Calculated properties

We ran PET-OMat-S (machine-learned potential) on ordered RbSr₀.₅Ca₀.₅P (P-4m2) and found that its shear modulus (Hill average) is 9.27 GPa, its Young's modulus (Hill average) is 24.24 GPa, its elastic constant C11 is 40.49 GPa, its elastic constant C12 is 7.45 GPa, its elastic constant C13 is 14.19 GPa and its elastic constant C33 is 36.46 GPa.
We ran MACE-MPA-0 (machine-learned potential) on SrGeN (P4/nmm) and found that its shear modulus (Hill average) is 27.75 GPa, its Young's modulus (Hill average) is 71.35 GPa, its elastic constant C11 is 88.25 GPa, its elastic constant C12 is 29.26 GPa, its elastic constant C13 is 30.74 GPa and its elastic constant C33 is 157.5 GPa.
We ran PET-MAD-S 1.6 (machine-learned potential) on IrRhGe₂ (P2₁/c) (2/2 SL) and found that its shear modulus (Hill average) is 72.13 GPa, its Young's modulus (Hill average) is 186.8 GPa, its Poisson's ratio (Hill average) is 0.295, its longitudinal speed of sound in a polycrystal is 4.589 km/s, its transverse speed of sound in a polycrystal is 2.474 km/s and its elastic Debye temperature is 329.7 K.
When NbAsP (P2/m) (1 + 1 superlattice) is calculated with PET-MAD-S 1.6 (machine-learned potential), the shear modulus (Hill average) is 77.09 GPa, the Young's modulus (Hill average) is 189.6 GPa, the Poisson's ratio (Hill average) is 0.230, the longitudinal speed of sound in a polycrystal is 5.872 km/s, the transverse speed of sound in a polycrystal is 3.477 km/s and the elastic Debye temperature is 443.7 K.
When TiNbW₂C₃ (P2/m) (2/2 SL) is calculated with PET-MAD-S 1.6 (machine-learned potential), the shear modulus (Hill average) is 125.1 GPa, the Young's modulus (Hill average) is 324.1 GPa, the Poisson's ratio (Hill average) is 0.296, the longitudinal speed of sound in a polycrystal is 6.212 km/s, the transverse speed of sound in a polycrystal is 3.344 km/s and the elastic Debye temperature is 491.7 K.
We ran MACE-MPA-0 (machine-learned potential) on Ti₂AgAu (Pmm2) (1/1 SL) and found that its shear modulus (Hill average) is 34.39 GPa, its Young's modulus (Hill average) is 94.28 GPa, its highest zone-centre vibration of the computed cell is 200.1 cm⁻¹, its Poisson's ratio (Hill average) is 0.371, its longitudinal speed of sound in a polycrystal is 4.143 km/s and its transverse speed of sound in a polycrystal is 1.879 km/s.
When ordered TaMo₁.₅W₁.₅ (Pmmm) (1/1 SL) is calculated with EAM (force field), the shear modulus (Hill average) is 117.1 GPa, the Young's modulus (Hill average) is 304.8 GPa, the Poisson's ratio (Hill average) is 0.301, the longitudinal speed of sound in a polycrystal is 5.188 km/s, the transverse speed of sound in a polycrystal is 2.767 km/s and the elastic Debye temperature is 363.0 K.
We ran DFT (PBEsol) on RbBaP (F-43m) and found that its shear modulus (Hill average) is 10.02 GPa, its Young's modulus (Hill average) is 26.45 GPa, its elastic constant C11 is 46.44 GPa, its elastic constant C12 is 13.57 GPa, its elastic constant C44 is 7.11 GPa and its highest zone-centre vibration of the computed cell is 168.0 cm⁻¹.
We ran PET-OMat-S (machine-learned potential) on NaLiPbGeBr₆ (R3) and found that its shear modulus (Hill average) is 4.22 GPa, its Young's modulus (Hill average) is 10.31 GPa, its elastic constant C11 is 15.06 GPa, its elastic constant C12 is 6.58 GPa, its elastic constant C13 is 2.72 GPa and its elastic constant C33 is 6.96 GPa.
We ran PET-OMat-S (machine-learned potential) on MnNi₄Cu₃ (P4/mmm) and found that its shear modulus (Hill average) is 69.68 GPa, its Young's modulus (Hill average) is 176.5 GPa, its elastic constant C11 is 177.7 GPa, its elastic constant C12 is 88.08 GPa, its elastic constant C13 is 107.8 GPa and its elastic constant C33 is 171.6 GPa.
We ran MACE-MPA-0 (machine-learned potential) on Y2CuAgO4 (P-3m1) (2 + 2 superlattice) and found that its shear modulus (Hill average) is 31.78 GPa, its Young's modulus (Hill average) is 86.59 GPa, its Poisson's ratio (Hill average) is 0.363, its longitudinal speed of sound in a polycrystal is 5.333 km/s, its transverse speed of sound in a polycrystal is 2.476 km/s and its elastic Debye temperature is 325.8 K.
When ordered Al₀.₅Ga₀.₅N (P3m1) (3/3 SL) is calculated with r2SCAN meta-GGA, the shear modulus (Hill average) is 120.9 GPa, the Young's modulus (Hill average) is 302.9 GPa, the Poisson's ratio (Hill average) is 0.253, the Vickers hardness (empirical estimate) is 18.26 GPa, the longitudinal speed of sound in a polycrystal is 8.780 km/s and the transverse speed of sound in a polycrystal is 5.050 km/s.
When ordered ReSTe₀.₅Se₀.₅ (Imm2) (1/1 SL) is calculated with PET-MAD-S 1.6 (machine-learned potential), the shear modulus (Hill average) is 47.71 GPa, the Young's modulus (Hill average) is 120.4 GPa, the highest zone-centre vibration of the computed cell is 409.4 cm⁻¹, the Poisson's ratio (Hill average) is 0.261, the longitudinal speed of sound in a polycrystal is 4.080 km/s and the transverse speed of sound in a polycrystal is 2.319 km/s.
We ran PET-MAD-S 1.6 (machine-learned potential) on wurtzite AlN (P63mc) and found that its shear modulus (Hill average) is 126.5 GPa, its Young's modulus (Hill average) is 311.4 GPa, its elastic constant C11 is 378.6 GPa, its elastic constant C12 is 118.0 GPa, its elastic constant C13 is 96.50 GPa and its elastic constant C33 is 358.0 GPa. In experiments on it, the shear modulus is 130 GPa (polycrystal, ultrasonic), the Young's modulus is 350 GPa (typical value), the C11 is 410 GPa (wurtzite, 300 K), the C12 is 149 GPa (wurtzite, 298 K), the C13 is 98.9 GPa (single crystal, ultrasonic pulse-echo) and the C33 is 384.3 GPa (wurtzite).
When LaScAl4 (Pmma) (2 + 2 superlattice) is calculated with SevenNet-0 (machine-learned potential), the shear modulus (Hill average) is 24.52 GPa, the Young's modulus (Hill average) is 66.47 GPa, the Poisson's ratio (Hill average) is 0.356, the longitudinal speed of sound in a polycrystal is 5.263 km/s, the transverse speed of sound in a polycrystal is 2.491 km/s and the elastic Debye temperature is 305.2 K.
When NiAuCuIn (P4₂/mmc) is calculated with MACE-MPA-0 (machine-learned potential), the shear modulus (Hill average) is 28.01 GPa, the Young's modulus (Hill average) is 78.45 GPa, the elastic constant C11 is 191.6 GPa, the elastic constant C12 is 73.88 GPa, the elastic constant C13 is 129.2 GPa and the elastic constant C33 is 135.2 GPa.